Calculated properties

rock-salt TiC in Fm-3m, +0.8% biaxial strain in the (110) plane; PBEsol; bulk resistivity at room temperature 12.9 μΩ-cm [experimental value: unstrained TiC (cubic, Fm-3m): resistivity 52.5 μΩ cm]
hcp Lu, +2% biaxial strain in the (0001) plane; PBE; lowest ω_opt(Γ) (< 0 if imaginary) 72.80 cm-1
2H-ZnS; PBEsol (remark: without LO-TO splitting); top zone-centre optical mode 339 cm-1 [experimental value: ZnS (F-43m): highest zone-centre phonon 278 cm⁻¹ (at 16 K, by Raman scattering)]
ScGaN2 in P3m1; RPBE; atomic volume 13.5 A^3/atom
Pt2CuAl in P3m1; EAM (force field); arithmetic mean of the Voigt and Reuss shear moduli 46.75 GPa; VRH Young's modulus 127.8 GPa; single-crystal elastic constant C11 264.9 GPa; single-crystal elastic constant C12 162.4 GPa; single-crystal elastic constant C13 108.7 GPa; single-crystal elastic constant C33 195.3 GPa
bcc Li, -2.25% biaxial strain in the (111) plane, other dimensions held; r²SCAN; phonon contribution to the basal-plane electrical resistivity at 300 K 10.12 μΩ-cm; ρ_c (phonon-limited, 300 K) 10.83 μΩ-cm; electron-phonon coupling strength λ 0.471; 300 K electron mean free path 12.53 nm [experimental value: unstrained Li (Im-3m): resistivity 8.55 μΩ cm (273 K, conductivity); unstrained Li (phase not stated): electron–phonon coupling constant 0.25 (point-contact (transport-like) lambda, free-electron model, point-contact spectroscopy)]
fluorite-type TiH2, -1% biaxial strain in the (001) plane; PBE; atomic volume 7.2 A^3/atom [experimental value: unstrained TiH2 (Fm-3m): volume 7.42 Å³/atom (diffraction)]
YNi2 in Fd-3m; PBEsol; K_0 133 GPa
LaPb3Te4 in Pm-3m; PBEsol; arithmetic mean of the Voigt and Reuss shear moduli 10.82 GPa; VRH Young's modulus 30.10 GPa; maximum phonon frequency at Γ (simulation cell) 123.3 cm-1; Hill-averaged Poisson ratio 0.391
LiYSe2 in R-3m; LDA; conduction-band effective mass 0.38 m0
rock-salt LaP in Fm-3m; LDA (remark: doubtful); near-Fermi-level density of states (DOS, window half-width ≈ 0.2 eV) 0.118 states/eV per atom
SnSi3 in P-4m2, -0.8% uniaxial strain along [100]; PW91; atomic volume 23.7 A^3/atom
B1 BaTe; LDA; atomic volume 40.6 A^3/atom [experimental value: volume 42.62 Å³/atom (diffraction)]
AuCu3-type YPt3, +2% biaxial strain in the (001) plane; PBEsol (remark: without LO-TO splitting); top zone-centre optical mode 200 cm-1
NiCu3 in Pm-3m; PBE; near-Fermi-level density of states (DOS, window half-width ≈ 0.2 eV) 0.572 states/eV per atom
WMoCAl in P3m1; MACE-MPA-0 (machine-learned potential) (remark: without LO-TO splitting); top zone-centre optical mode 478 cm-1
w-BN in P63mc, +1.6% biaxial strain in the (11-20) plane; PBE+D2; hole eff. mass (directional harmonic avg.) 0.691 m0
C in R-3m, +2.4% biaxial strain in the (0001) plane; rev-vdW-DF2; lattice constant a 2.524 Å; c 20.38 Å; density ρ 2.129 g cm⁻³; average nearest-neighbor distance 1.457 Å; shortest C nearest-neighbour distance 1.457 Å; d_max from C to its first coordination shell 1.457 Å [experimental value: unstrained C (hexagonal, P63/mmc): density 2.26 g/cm³ (293 K)]
zinc-blende BP in F-43m; LDA; conduction-band effective mass 0.31 m0 [experimental value: electron mass 0.67 m_e (zincblende, 300 K)]
Ruddlesden-Popper Sr2TiO4, -3% biaxial strain in the (001) plane; PBEsol; lattice constant a 3.760 Å; c 12.78 Å; density ρ 5.278 g cm⁻³; average nearest-neighbor distance 2.094 Å; shortest Ti nearest-neighbour distance 1.880 Å; d_max from Ti to its first coordination shell 2.023 Å [experimental value: unstrained Sr2TiO4 (I4/mmm): density 4.7 g/cm³; unstrained Sr2TiO4 (K2NiF4 type, I4/mmm): a = 3.88, c = 12.6 Å (X-ray diffraction)]
2H delafossite CuInO2, at 8 GPa; PBEsol; atomic volume 12.9 A^3/atom [experimental value: CuInO2 (R-3m) at ambient pressure: volume 13.60 Å³/atom (diffraction)]
K4ClF3 in Pm-3m; LAK (remark: doubtful); hole eff. mass (directional harmonic avg.) 2.353 m0
B2 AuZn in Pm-3m, -0.8% biaxial strain in the (001) plane; CHGNet 0.3.0 (machine-learned potential); energy relative to the unstrained structure -0.018 meV per atom; mean in-plane stress σ_∥ (positive = tensile) -0.012 GPa
α-LaC2; PBE; near-Fermi-level density of states (DOS, window half-width ≈ 0.2 eV) 0.343 states/eV per atom; average electron speed at the Fermi level 7.145 10⁵ m/s
CaCu2Si2 in I4/mmm; PET-OMAD-S (machine-learned potential) (remark: without LO-TO splitting); top zone-centre optical mode 433 cm-1
fluorite-type CoSi2 in Fm-3m, +1% uniaxial strain along [110]; r²SCAN (remark: without LO-TO splitting); top zone-centre optical mode 348 cm-1
CsCl-type RuAl, -1% biaxial strain in the (001) plane; PBE; ρλ figure of merit for basal-plane transport 5.558 10⁻¹⁶ Ω m²; ρ_0λ along c 5.716 10⁻¹⁶ Ω m²; energy relative to the unstrained structure 2.866 meV per atom; mean in-plane stress σ_∥ (positive = tensile) -3.375 GPa
B3N2P in I-4m2, -1% biaxial strain in the (100) plane; HSE06@PBE; calculated minimum direct energy gap 2.388 eV
Pd2CuIn in P-6m2, on the lattice of Ag2CuIn; revPBE; average electron speed at the Fermi level 5.930 10⁵ m/s
TiSiC2 in P3m1, +2% uniaxial strain along [0001], other dimensions held; HSE06; calculated minimum direct energy gap 1.748 eV
BeZnS2 in P-4m2; PBE; K_0 66 GPa
LaAlO3 in P-6m2; PBEsol (remark: doubtful: the cell is unstable against strain in DFT); single-crystal elastic constant C11 185.9 GPa; single-crystal elastic constant C12 126.6 GPa; single-crystal elastic constant C13 41.53 GPa; single-crystal elastic constant C33 360.5 GPa; single-crystal elastic constant C44 -101.6 GPa